monoclinic LiVO3 (space group C2/c) by r²SCAN => computed band gap 3.41 eV; vs experiment: band gap = 3.1 eV (powder, 295 K, diffuse reflectance)
tetragonal ZnSiN$_2$ (space group I$\bar{4}$2d, #122) by HSE06 => computed band gap 4.58 eV
Co5Ni7 (space group Cmmm) by r²SCAN => computed band gap 0.00 eV
AgAuI2 (space group Ibam) by HSEsol => computed band gap 2.58 eV
GaAl2As3 (space group Imm2) by HSE06 => computed band gap 2.08 eV
orthorhombic AlBe$_2$AsSe$_2$ (space group Cmc2$_1$, #36) by HSE06 => computed band gap 3.15 eV
orthorhombic WTaTlO$_6$ (space group Ima2, #46) by r²SCAN => computed band gap 3.75 eV
Ruddlesden-Popper TiSr$_2$O$_4$ (space group I4/mmm, #139) by HSE06 => computed band gap 3.52 eV; vs experiment: band gap = 3.5 eV (powder, UV-Vis against BaSO4)
tetragonal Al$_2$CuKTe$_4$ (space group I4$_1$/acd, #142) by HSE06 => computed band gap 2.58 eV
Hf6Ga2O (space group Fm-3m) by HSE06 => computed band gap 0.30 eV
LiAuGa2Te4 (space group P-4m2) by HSE06 => computed band gap 0.48 eV
LiLa3Y3Al3Se14 (space group P3) by r2SCAN+rVV10 => computed band gap 2.31 eV